{"formula": "β-InSe", "sg": "P63/mmc", "measured": "highest zone-centre phonon = 227 cm⁻¹ (micro-Raman at room temperature)", "xc": "LDA", "remark": "without LO-TO splitting", "highest optical phonon frequency at Γ [1/cm]": 232}
{"formula": "LaMnSbO6", "sg": "P312, No. 149", "case": "-1% biaxial strain in the (10-10) plane", "xc": "MACE-MPA-0 (machine-learned potential)", "remark": "without LO-TO splitting", "highest optical phonon frequency at Γ [1/cm]": 670}
{"formula": "Bi3S3O2", "sg": "I4/mmm, No. 139", "case": "+3% uniaxial strain along [100], other dimensions held", "xc": "r2SCAN+D3(BJ)", "remark": "without LO-TO splitting", "highest optical phonon frequency at Γ [1/cm]": 520}
{"formula": "LaScNi2Sn2", "sg": "P-3m1, No. 164", "case": "+1.5% shear strain between [11-20] and [0001]", "xc": "HSE06", "remark": "without LO-TO splitting", "highest optical phonon frequency at Γ [1/cm]": 236}
{"formula": "RbAuC2", "sg": "P4/mmm, No. 123", "case": "-4.5% uniaxial strain along [001], other dimensions held", "measured": "unstrained RbAuC2 (P4/mmm): highest zone-centre phonon = 1991 cm⁻¹ (powder, Raman)", "xc": "GGA-PBEsol", "remark": "without LO-TO splitting", "highest optical phonon frequency at Γ [1/cm]": 2174}
{"formula": "LaScPt2Zn", "sg": "I-4m2, No. 119", "case": "+1.5% biaxial strain in the (001) plane", "xc": "r²SCAN", "remark": "without LO-TO splitting", "highest optical phonon frequency at Γ [1/cm]": 243}
{"formula": "BaTaBiO6", "sg": "P312, No. 149", "xc": "HSE06", "remark": "without LO-TO splitting", "highest optical phonon frequency at Γ [1/cm]": 725}
{"formula": "KMgZnBO3Br2", "sg": "R3, No. 146", "xc": "GGA-PBEsol", "remark": "without LO-TO splitting", "highest optical phonon frequency at Γ [1/cm]": 1254}
{"formula": "PtPdIn", "sg": "C2/m, No. 12", "case": "+3.6% shear strain between [010] and [001]", "xc": "r²SCAN", "remark": "without LO-TO splitting", "highest optical phonon frequency at Γ [1/cm]": 187}
{"formula": "Ba2LaRuO6", "sg": "R-3, No. 148", "case": "+1.5% biaxial strain in the (0001) plane, other dimensions held", "xc": "HSE06", "remark": "not the ground state; without LO-TO splitting", "highest optical phonon frequency at Γ [1/cm]": 731}
{"formula": "CsCl-type NiMn", "xc": "HISS", "remark": "without LO-TO splitting", "highest optical phonon frequency at Γ [1/cm]": 260}
{"formula": "rock-salt SrO", "sg": "Fm-3m", "case": "+2.4% shear strain between [001] and [110]", "measured": "unstrained SrO (Fm-3m): highest zone-centre phonon = 227 cm⁻¹ (infrared dielectric response)", "xc": "rigid-ion Morse (force field)", "remark": "without LO-TO splitting", "highest optical phonon frequency at Γ [1/cm]": 301}
{"formula": "Sn2As2Te5", "sg": "Cm", "case": "on the lattice of Sn2Sb2Te5", "xc": "r²SCAN", "remark": "without LO-TO splitting", "highest optical phonon frequency at Γ [1/cm]": 179}
{"formula": "Li3NbO4", "sg": "I4/mmm", "case": "-1.5% biaxial strain in the (110) plane", "xc": "r²SCAN", "remark": "without LO-TO splitting", "highest optical phonon frequency at Γ [1/cm]": 703}
{"formula": "Ga3PAs2", "sg": "I-4m2, No. 119", "xc": "r²SCAN", "remark": "without LO-TO splitting", "highest optical phonon frequency at Γ [1/cm]": 356}
{"formula": "CoZnSn2O6", "sg": "R3, No. 146", "xc": "SevenNet-l3i5 (machine-learned potential)", "remark": "without LO-TO splitting", "highest optical phonon frequency at Γ [1/cm]": 564}
{"formula": "NbIr3", "sg": "Pm-3m", "case": "+1% uniaxial strain along [111]", "xc": "GGA-PBEsol", "remark": "without LO-TO splitting", "highest optical phonon frequency at Γ [1/cm]": 175}
{"formula": "LaCu2InO4", "sg": "P-3m1, No. 164", "case": "-3% biaxial strain in the (0001) plane", "xc": "HSE06", "remark": "without LO-TO splitting", "highest optical phonon frequency at Γ [1/cm]": 716}
{"formula": "SbNO", "sg": "Cc", "case": "+1% biaxial strain in the (001) plane", "xc": "HSE06", "remark": "without LO-TO splitting", "highest optical phonon frequency at Γ [1/cm]": 928}
{"formula": "In3AlN2As2", "sg": "Cm", "xc": "r²SCAN", "remark": "without LO-TO splitting", "highest optical phonon frequency at Γ [1/cm]": 620}
{"formula": "VSnO2", "sg": "R-3m", "xc": "r²SCAN", "remark": "without LO-TO splitting", "highest optical phonon frequency at Γ [1/cm]": 543}
{"formula": "W2TaMo3", "sg": "Cmm2, No. 35", "xc": "GGA-PBEsol", "remark": "without LO-TO splitting", "highest optical phonon frequency at Γ [1/cm]": 252}
{"formula": "Ag2Zn", "sg": "I4/mmm, No. 139", "xc": "MACE-MPA-0 (machine-learned potential)", "remark": "without LO-TO splitting", "highest optical phonon frequency at Γ [1/cm]": 148}
{"formula": "zirconium ditelluride", "sg": "R-3m, No. 166", "xc": "HSE06+D3(BJ)", "remark": "without LO-TO splitting", "highest optical phonon frequency at Γ [1/cm]": 234}
{"formula": "CdSnS2", "sg": "R-3m, No. 166", "case": "on the lattice of PbSnS2", "xc": "PET-OMat-S (machine-learned potential)", "remark": "without LO-TO splitting", "highest optical phonon frequency at Γ [1/cm]": 193}
{"formula": "LiTiRhPb", "sg": "F-43m, No. 216", "case": "on the lattice of LiZrRhPb", "xc": "r²SCAN", "remark": "without LO-TO splitting", "highest optical phonon frequency at Γ [1/cm]": 342}
{"formula": "HfSe3", "sg": "P21/m", "case": "+1.5% shear strain between [100] and [010]", "measured": "unstrained HfSe3 (P21/m): highest zone-centre phonon = 295 cm⁻¹ (298 K, Ag mode, Raman)", "xc": "HSE06+D3(BJ)", "remark": "without LO-TO splitting", "highest optical phonon frequency at Γ [1/cm]": 301}
{"formula": "Sr3Ga2O6", "sg": "I4/mmm", "xc": "GGA-PBEsol", "remark": "without LO-TO splitting", "highest optical phonon frequency at Γ [1/cm]": 636}
{"formula": "ScCu4Ga", "sg": "F-43m, No. 216", "xc": "PET-OMat-S (machine-learned potential)", "remark": "without LO-TO splitting", "highest optical phonon frequency at Γ [1/cm]": 330}
{"formula": "K2AgLiTeSe", "sg": "I212121, No. 24", "xc": "r²SCAN", "remark": "without LO-TO splitting", "highest optical phonon frequency at Γ [1/cm]": 299}
{"formula": "Zr3Au2Ga", "sg": "P4/mmm, No. 123", "xc": "GGA-PBEsol", "remark": "without LO-TO splitting", "highest optical phonon frequency at Γ [1/cm]": 219}
{"formula": "Y3Si2", "sg": "R-3m", "xc": "rVV10", "remark": "without LO-TO splitting", "highest optical phonon frequency at Γ [1/cm]": 280}